Calculated properties

* CsAlMo2O8 [P-3m1]: LDA+U calculated Eg^dir 4.349 eV
* Hg3ZnSe4 [R3m], -1% biaxial strain in the (11-20) plane: r2SCANh calculated Eg^dir 0.213 eV, strain energy per atom 1.524 meV atom⁻¹, mean in-plane stress σ∥ (positive = tensile) -0.869 GPa
* PbZn3S4 [P-43m]: MS2 calculated Eg^dir 1.986 eV
* LiNbO3-type ZnSnO3, uniaxial [0001] strain of +2.25%: DD-r2SCANH calculated Eg^dir 3.992 eV [observed: unstrained ZnSnO3 (R3c): band gap 3.4 eV]
* cubic Bi4 La4 Pd3 Pt1 [P-43m]: DFT-HSE06 calculated Eg^dir 0.280 eV, G_VRH 37.66 GPa, Young's modulus (Voigt–Reuss–Hill average) 97.35 GPa, elastic stiffness c11 138.7 GPa, elastic stiffness c12 47.85 GPa, elastic stiffness c44 33.23 GPa
* orthorhombic Be1 Te3 Zn2 [Imm2]: HISS+SOC calculated Eg^dir 2.931 eV
* 3R-WS2 [R3m]: DD-RSH-CAM calculated Eg^dir 2.507 eV [observed: smallest direct gap 2.06 eV (3R, 77 K, A exciton transition energy, exciton binding not added)]
* monoclinic Cu2 Ge1 Hg1 S1 Se3 [Cm], at a pressure of 2 GPa: DFT-r2SCAN (remark: doubtful: the gap is so narrow that the bands may be crossed or inverted) calculated Eg^dir 0.085 eV
* Ag2GeTe2S [Cmc21]: DFT-r2SCAN calculated Eg^dir 0.443 eV
* cubic Ge1 Mg4 O8 Si1 [F-43m]: RS-DDH calculated Eg^dir 7.434 eV
* MgHfF6 [C2/m], on the lattice of MgTiF6: DFT-HSE06 calculated Eg^dir 10.07 eV
* monoclinic Li2 Na1 O6 Ta3 [Cm]: DFT-HSE06 calculated Eg^dir 2.793 eV, reciprocal of the direction-averaged inverse hole effective mass 0.674 m_0
* orthorhombic Al1 As3 Ga2 In1 Sb1 [Amm2], (001) biaxial strain, ε = +3%: HISS+SOC calculated Eg^dir 0.511 eV, strain energy per atom 15.49 meV atom⁻¹, mean in-plane stress σ∥ (positive = tensile) 3.174 GPa
* MgZnO2 [P-4m2], at 20 GPa: DFT-r2SCAN calculated Eg^dir 2.963 eV [observed: MgZnO2 (alloy, P63mc): band gap 4.5 eV (film)]
* KRbRuO2Cl4 [I-4m2]: DFT-HSE06 calculated Eg^dir 3.166 eV
* AgF [P63/mmc], +1.2% biaxial strain in the (0001) plane: LAK calculated Eg^dir 0.725 eV [observed: unstrained AgF (Fm-3m): smallest direct gap 4.63 eV (single crystal, direct transition at zone centre)]
* monoclinic Br2 Sn1 [C2/m]: sX-LDA calculated Eg^dir 2.456 eV [observed: Br2 Sn1 (Pnma): band gap 3.4 eV]
* Li2SiS3 [Cmc21], at 6 GPa: WC calculated Eg^dir 3.083 eV
* hexagonal Cs1 Cu1 S1 [P6_3/mmc]: WC calculated Eg^dir 0.842 eV
* rhombohedral Cd1 Mg3 Se4 [R-3m]: DFT-HSE06 calculated Eg^dir 2.346 eV
* monoclinic As1 S3 Zn1 [C2/m]: rVV10 calculated Eg^dir 1.356 eV
* orthorhombic Ge1 Si2 Sn3 [Imm2]: PBE0-1/3 calculated Eg^dir 2.119 eV, G_VRH 44.48 GPa, Young's modulus (Voigt–Reuss–Hill average) 109.2 GPa, Poisson's ratio from the Hill-averaged bulk and shear moduli 0.228, empirically estimated Vickers hardness 6.716 GPa, polycrystalline P-wave velocity 5.046 km s⁻¹
* Cs2AuAs [Cmcm]: DFT-HSE06 calculated Eg^dir 1.566 eV, reciprocal of the direction-averaged inverse hole effective mass 0.995 m_0
* orthorhombic Cd1 Cu2 S4 Si1 [Pmn2_1], at a pressure of 5 GPa: DFT-HSE06 calculated Eg^dir 2.554 eV [observed: Cd1 Cu2 S4 Si1 (orthorhombic, Pmn21) at ambient pressure: band gap 2.45 eV]